Simulation summary

[DFT-r2SCAN] AlInPAs (space group P3m1): V/N = 24.2 Å³ per atom
[BLYP] GaAlSc2N4 (space group C2/m), +2.4% (001) biaxial strain: V/N = 11.0 Å³ per atom
[DFT-r2SCAN] Ag2AuZn3 (space group R-3m): V/N = 16.0 Å³ per atom
[DFT-r2SCAN] V2Ba2Se2OF2 (space group I4/mmm) (remark: not the ground state): V/N = 19.4 Å³ per atom
[DFT-PBEsol] MgCdSe2 (space group R3m), -2.4% uniaxial strain along [0001]: V/N = 26.9 Å³ per atom
[OFR2] La3CdO (space group Pm-3m), uniaxial strain ε = +1% along [110]: V/N = 25.5 Å³ per atom
[SevenNet-l3i5 (machine-learned potential)] wurtz-stannite ZnCu2SiS4, at a pressure of 10 GPa: V/N = 16.6 Å³ per atom [experiment: ZnCu2SiS4 (Pmn21) at ambient pressure: volume = 18.26 Å³/atom (296 K, diffraction)]
[SOGGA] NiSr2BaO4 (space group C2/c): V/N = 15.9 Å³ per atom